First-principles data

formula	space group	system	theory	computed band gap [eV]	lab value
W₂SSe₃	P3m1, trigonal	-	HSE06@PBE	1.24	-
Hf3Pd	P63/mmc	at 5 GPa	GGA-PBE	0.00	-
GeSi5N8	R-3m	-	HSE06@PBE	3.75	-
NaAgS	Pnma, orthorhombic	at 8 GPa	HSE06@PBE	1.27	-
Sn2PbSi	P21/m	on the lattice of Sn2GeSi	r2SCAN+rVV10	0.00	-
TaMoS₄	P-6m2, hexagonal	-1% isotropic strain within the (0001) plane	optB88-vdW	0.00	-
TiSi₂O₆	C2/c, monoclinic	-	B3LYP	5.34	-
BiTaS₄	P-6m2, hexagonal	-	r²SCAN	0.00	-
LaYTa₂O₈	P2, monoclinic	-	HSE06@PBE	5.86	-
Ga₂AlN₃	P3m1, trigonal	-	HSE06@PBE	3.44	Ga2AlN3 (alloy, P63mc): band gap = 4.09 eV (film, photoluminescence peak)
Fe₂RhNi	P4/mmm, tetragonal	-	GGA-PBE	0.00	-
Li2TaVO6	R3	on the lattice of Li2TaNbO6	GGA-PBEsol	2.41	-
RbNb₂O₆	Fd-3m, cubic	-	GGA-PBE	0.00	-
WSSe	R3m, rhombohedral	-	HSE06@PBE	1.27	WSSe (R3m): optical gap = 1.84 eV (film, 1 layer, photoluminescence band centre)
Na₂CaSe₂	Ibam, orthorhombic	-	mBJ	4.10	-
paraelectric LiNbO3	R-3c	+1.5% biaxial strain in the (0001) plane, other dimensions held	GGA-PBE	2.41	unstrained LiNbO3 (R3c): optical gap = 3.78 eV (single crystal, indirect, non-reduced crystal, optical absorption)
InAlO3	R32	-	GGA-PBE	2.37	-
MgZnO₂	P3m1, trigonal	+2% equibiaxial strain in (10-10), other strain components zero	GGA-PBE	1.58	Mg0.5Zn0.5O (alloy): band gap = 4.5 eV (film)
Ga₃P₂As	P3m1, trigonal	-	GW (G₀W₀@PBE)	1.85	-
In8Te3Se3S2	Pm	-	LAK	1.00	-
La2FeVS6	Fm-3m	-	GGA-PBEsol	0.00	-
Co₃Ni₂Si₁₀	C2/m, monoclinic	uniaxially strained by -2% along [001]	r²SCAN	0.00	-
HgZnS₂	P3m1, trigonal	-0.8% isotropic strain within the (0001) plane	PBE0@PBE	1.92	-
4H-silicon carbide	P6₃mc, hexagonal	+1% isotropic strain within the (0001) plane	WC	2.15	unstrained SiC (4H, P63mc): band gap = 3.2 eV (298 K)